DFT results

C12H12N2Te2 (P-1), external pressure of 4 GPa; HSE06+D3(BJ) (remark: doubtful: the cell isn't fully relaxed); average volume per atom 9.3 Å³/atom; vs experimental value: C12H12N2Te2 (P-1) at ambient pressure: volume 11.63 Å³/atom (93 K, diffraction)
MoZrTi2Se8 (C2/m), -1.5% equibiaxial strain in (100); PBEsol+DMFT; computed bandgap 0.00 eV